DFT results

ZrSe2 in P42/nmc; vdW-DF-cx; hole mass (harmonic mean over directions) 0.275 m_e
NiO in R-3m; HSE06 hybrid DFT; computed band gap 4.5 eV [measured: band gap = 3.5 eV (4 K, optical reflectivity)]